Measurements on N2SrZn2 (P-3m1) find a band gap of 1.6 eV (powder). Calculations on trigonal N₂SrZn₂ [P3̄m1] with r2SCANh yield a computed band gap Eg of 1.6 eV.

With DFT-HSE06, we obtain for tetragonal As₂Ge₄SnZn [P4̄m2] a computed band gap Eg of 0.0 eV.

With r2SCAN+rVV10, we obtain for cubic C₃CsN₃Ru [I4̄3m] a computed band gap Eg of 3.1 eV.

Calculations on Al2AsS4 [P4/nnc] with DFT-r2SCAN yield a computed band gap Eg of 2.5 eV.

Calculations on monoclinic O₅SbTa [Cc] with DFT-HSE06 yield a computed band gap Eg of 4.2 eV.

With DFT-r2SCAN, we obtain for trigonal Ca₂O₃Sr [P3̄m1] a computed band gap Eg of 4.0 eV.

Calculations on YMgAgPo3 [R3m] with DFT-HSE06 yield a computed band gap Eg of 1.5 eV.

Calculations on orthorhombic N₆Re₂WZr [Cmcm] with DFT-HSE06 yield a computed band gap Eg of 0.5 eV.

With optB86b-vdW, we obtain for monoclinic Bi₃NaS₄ [C2/m] a computed band gap Eg of 0.0 eV.

With DFT-HSE06, we obtain for Mg7Mn3V3O13 [R3] a computed band gap Eg of 2.4 eV.

Calculations on rhombohedral AgS₃U [R3̄] with DFT-HSE06 yield a computed band gap Eg of 1.9 eV.

Calculations on ZnAl2GeAs4 [I-42m] (start: r²SCAN) with GW (G0W0@r2SCAN) yield a computed band gap Eg of 1.8 eV.

With DFT-r2SCAN, we obtain for K2NaAu2 [P42/mnm] a computed band gap Eg of 0.0 eV.

With DFT-HSE06, we obtain for Pb3ZnO4 [P213] a computed band gap Eg of 3.0 eV.

Calculations on triclinic HKN₃ [P1] with HSEsol yield a computed band gap Eg of 4.1 eV.

Calculations on ScZrV2O6 [R3] with DFT-HSE06 yield a computed band gap Eg of 1.1 eV.

Calculations on PbReO4F [P-1] with DFT-HSE06 yield a computed band gap Eg of 4.5 eV.

Calculations on cubic BeIn₂S₄ [Fd3̄m] with DFT-HSE06 yield a computed band gap Eg of 2.3 eV.

Calculations on orthorhombic Al₂₀P₁₅Si₄ [Pmma] with DFT-r2SCAN yield a computed band gap Eg of 0.0 eV.

In experiments on Bi6Ca4O13 (Amm2), the band gap is 2.82 eV (powder, diffuse reflectance). With DFT-r2SCAN, we obtain for orthorhombic Bi₆Ca₄O₁₃ [Amm2] a computed band gap Eg of 2.3 eV.

Calculations on orthorhombic O₈SnZr₃ [Pmmm] with DD-r2SCANH with spin-orbit coupling yield a computed band gap Eg of 5.1 eV.

Calculations on monoclinic CsHfO₃Rb [P2₁/m] with DD-r2SCANH with spin-orbit coupling yield a computed band gap Eg of 6.9 eV.

Calculations on rhombohedral Cd₂S₈SbSc₃ [R3̄m] with DFT-HSE06 yield a computed band gap Eg of 1.0 eV.

In the lab, O3TiZn (R-3) shows a band gap of 3.06 eV. Calculations on LiNbO3-type O₃TiZn with DFT-HSE06 yield a computed band gap Eg of 4.6 eV.

With DFT-HSE06, we obtain for monoclinic CdK₂S₂SeSnTe [Cm] a computed band gap Eg of 2.7 eV.

With PBE0, we obtain for RbZrF5 [P-1] a computed band gap Eg of 8.9 eV.

Calculations on monoclinic P₇Rb₂Tl [Cc] with r2SCAN+rVV10 yield a computed band gap Eg of 1.8 eV.

Calculations on rhombohedral I₄MgMo₃Te₄ [R3m] with DFT-HSE06 yield a computed band gap Eg of 0.9 eV.

With DFT-HSE06, we obtain for trigonal Mg₃O₈Zn₅ [P3m1] a computed band gap Eg of 2.9 eV.

When PbS (Fm-3m) is measured, the band gap is 0.4 eV (298 K). Calculations on PbS [Cmcm] with DFT-HSE06 yield a computed band gap Eg of 1.6 eV.

Calculations on monoclinic C₃Ca₇F₈N₆ [C2/m] with r2SCANh yield a computed band gap Eg of 4.9 eV.

Calculations on MgGa2HfN4 [R-3m] with DFT-HSE06 yield a computed band gap Eg of 2.2 eV.